Simulation summary

Crystal & Symmetry & System & experiment & Functional & Remark & Result \\
\hline
HgMg4Te5 & I-4 & (100) surface, 20.4 Å film & - & RPBE & - & VBM depth below vacuum 5.47 eV \\
PtNi & C2/m, no. 12 & (1 0 0) slab, 13.1 Å thick & - & CHGNet 0.3.0 (machine-learned potential) & - & specific surface energy 1.24 J m⁻² \\
Ge5Sn & P3m1, no. 156 & (11-20) slab, H-terminated 4.1 Å slab & - & MACE-MPA-0 (machine-learned potential) & - & E_surf with the bulk solid and H2 molecules as reference states 0.278 J m⁻² \\
Ag8YCs & C2/m, no. 12 & - & - & PBE & - & theoretical band gap Eg 0.00 eV \\
gudmundite (FeSbS) & - & - & - & PBE & - & theoretical band gap Eg 0.61 eV \\
VCrP2Se8 & C2 & sheet, 1 layer & - & HSE06 & - & net magnetization 0.42 μB per atom \\
WSeTe & - & In incorporated on the W sublattice in a sheet, 1 of 12 replaced & - & r2SCAN & doubtful: the moment doesn't fit the electron count, so bands are partly filled on this k-mesh & cell spin magnetic moment 1.5 μ_B; largest local magnetic moment (spin contribution) 0.283 μ_B \\
W2S3Se & Cm, no. 8 & - & - & PET-OMat-S+D3(BJ) (machine-learned potential) & - & volume 18.2 Å3/atom \\
GaAlP2 & P3m1 & (11-20) surface, 5.8 Å film & - & SevenNet-0+D3(BJ) (machine-learned potential) & - & specific surface energy 1.00 J m⁻² \\
GaInNAs & P3m1, no. 156 & - & - & PBE & - & unit-cell parameter a 3.807 angstrom; length of lattice vector c 6.270 angstrom; crystallographic density Dx 5.769 g/cm^3; average distance from each atom to its closest neighbor 2.159 angstrom; shortest interatomic distance d_min 1.969 angstrom \\
ZnS & P3m1, no. 156 & - & ZnS (sphalerite, F-43m): band gap 3.6 eV & PBE0@PBE & - & theoretical largest eigenvalue gap in the neighborhood of the Fermi level 3.954 eV; theoretical gap between the highest occupied and lowest unoccupied levels 3.954 eV \\
GaLiS2 & P3m1, no. 156 & - & GaLiS2 (Pna21): band gap 3.93 eV (300 K, optical absorption) & PBE0@PBE & - & theoretical minimum direct band gap 2.414 eV \\
rock-salt BaSe & Fm-3m, no. 225 & (0 0 1) slab, 16.7 Å thick & bulk BaSe (NaCl type, Fm-3m): smallest direct gap 3.66 eV (single crystal, 2 K, direct gap at X point) & PBE+D3 & - & theoretical minimum direct band gap 1.940 eV \\
YNi5 & P6/mmm & Fe substituting for Ni (6-fold site), 3.33% Fe & - & PBEsol & - & density of states N(E) averaged over approximately EF ± 0.4 eV 1.094 states/eV per atom; electron spin polarization in an energy window around EF -28.35 %; cell spin magnetic moment 10.24 μ_B; largest local magnetic moment (spin contribution) 2.614 μ_B \\
ZnMg2O3 & P2_1/m, no. 11 & (1 0 0) slab, 15.3 Å thick & - & r2SCAN & doubtful: it includes the strain energy of another functional's geometry & specific surface energy 3.02 J m⁻² \\
thortveitite-type Mg2As2O7 & C2/m, no. 12 & (1 1 0) slab, 15.5 Å thick & - & PBE & - & average distance from each atom to its closest neighbor 1.773 angstrom; slab thickness d between the centres of the outermost atoms 14.80 angstrom; shortest interatomic distance d_min 1.697 angstrom \\
Ga3Al2P5 & R3m & (11-20) surface, 5.8 Å film & - & PET-OMAD-S (machine-learned potential) & - & specific surface energy 0.98 J m⁻² \\
SnSi3C4 & P-43m & - & - & MACE-MPA-0+D3(BJ) (machine-learned potential) & - & heat of formation 0.01 eV atom⁻¹ \\
ZrHf3O8 & P2/m, no. 10 & neutral Li interstitial, 24-atom cell, μi = μi(pure element) & - & TPSS & doubtful: it includes the strain energy of another functional's geometry & formation energy 0.20 eV \\
wurtzite HgSe & - & (11-20) slab, 6.5 Å thick & - & PBE & - & electron affinity (EA) 4.42 eV \\
SnBeAs2 & R3m, no. 160 & (11-20) slab, 8.0 Å thick & - & SCAN & - & electron affinity (EA) 4.60 eV \\
NbBiScLiO6 & Pm, no. 6 & - & - & PBEsol & doubtful & hole conductivity effective mass (directional harmonic mean) 1.633 mₑ \\
ScAlN2 & C2/m & (010) surface, 4.5 Å film & - & revPBE & - & VBM depth below vacuum 3.41 eV \\
MoMn & Cmmm & - & - & PBE & - & density of states N(E) averaged over approximately EF ± 0.2 eV 0.963 states/eV per atom; average band velocity magnitude at EF 4.385 10⁵ m/s; electron spin polarization in an energy window around EF 39.30 %; largest local magnetic moment (spin contribution) 1.525 μ_B \\